Calculated properties

Formula & Space group & System & experiment & Functional & Remark & Result \\
\hline
Li$_{6}$Mg$_{2}$GeS$_{6}$ & R$\bar{3}$ & - & - & r2SCAN meta-GGA & - & volumetric mass density 2.38 g/cm^3; crystal binding energy relative to isolated atoms 3.64 eV atom⁻¹ \\
BeAlAsTe & R3m & bands: hse06, direction: fastest, kelvin: 300, field: 100, length: 50 & - & ensemble Monte Carlo (on r2SCAN's valleys corrected by HSE06) & - & Monte Carlo electron mobility along the field 400 cm²/(V s) \\
SrCu$_{2}$O$_{4}$ & Fmmm & - & - & r2SCAN+U & - & mean atomic volume 13.9 Å^3/atom \\
ordered Co$_{2}$Sn$_{1.5}$Ge$_{1.5}$Te$_{3}$ & R$\bar{3}$ & (10$\bar{1}$1) surface plane, spin-unpolarized & - & r2SCAN meta-GGA & may be polar & surface formation energy 0.70 J/m2 \\
Ca2Y6SbSe7 & P63/mmc & - & - & r2SCAN meta-GGA & - & ΔH$_{f}$ -1.99 eV atom⁻¹ \\
orthorhombic perovskite calcium manganese oxide & - & - & - & r2SCAN+U, an upper bound & - & polar well depth 0.0 meV/atom; polarisation switching energy barrier E$_{b}$ 0.0 meV/atom \\
Cs$_{3}$BiTe$_{3}$ & Pnma & - & - & r2SCAN+rVV10 & - & mean atomic volume 52.4 Å^3/atom \\
ScTiN$_{2}$ & P6$_{3}$/mmc & - & - & r2SCAN meta-GGA & - & largest atomic magnetic moment 0.32 μ_B; saturation magnetisation μ_0M_s 0.00 T; absolute value of the spin polarization at E$_{F}$ 0.00 %; magnetic energy difference ΔE = E$_{other}$ − E$_{FM}$ (lowest-energy other order) -5 meV per magnetic atom \\
ScHfN$_{2}$ & I4$_{1}$/amd & - & - & r2SCAN meta-GGA & - & net spin moment 0.00 μB/atom \\
BaLaPd$_{2}$O$_{4}$ & P4/mmm & - & - & r2SCAN meta-GGA & - & compression modulus 125 GPa \\
AgHg$_{2}$AlTe$_{4}$ & I$\bar{4}$ & - & - & r2SCAN meta-GGA & - & ΔH$_{f}$ -0.31 eV atom⁻¹ \\
MgZn2O3 & Cmc21 & - & MgZn2O3 (alloy, P63mc): band gap = 3.99 eV (film, optical transmission) & HSE06 hybrid DFT & - & calculated lowest direct bandgap 3.41 eV; volumetric mass density 4.73 g/cm^3; signed distance to the hull of all other phases (positive above) 25 meV/atom \\
InSn$_{4}$Sb$_{7}$ & P2$_{1}$/m & - & - & r2SCAN+rVV10 & - & volumetric mass density 6.87 g/cm^3; signed distance to the hull of all other phases (positive above) 38 meV/atom; crystal binding energy relative to isolated atoms 3.01 eV atom⁻¹; DOS at E$_{F}$ 0.39 per eV per atom \\
Nd2SbTe5 & Amm2 & - & - & optB86b-vdW & - & ΔH$_{f}$ -0.96 eV atom⁻¹ \\
LaSbSiO$_{6}$ & P6$_{3}$22 & temperature: 300 & - & Boltzmann equation in r2SCAN & - & orientation-averaged phonon thermal conductivity at 300 K from r²SCAN Boltzmann transport calculations 11.10 W/mK; smallest eigenvalue of the κ$_{L}$ tensor at 300 K (r2SCAN-BTE) 10.29 W/mK; κ$_{L}$ anisotropy (max/min) at 300 K from the r²SCAN phonon BTE 1.12; mean relative phonon linewidth at 300 K (BTE, r2SCAN) 0.93 %; off-diagonal fraction κ$_{OD}$/κ$_{L}$ at 300 K (BTE, r2SCAN) 2.18 % \\
La$_{3}$Pt$_{4}$ & R$\bar{3}$ & - & - & r2SCAN meta-GGA & - & ΔH$_{f}$ -1.24 eV atom⁻¹ \\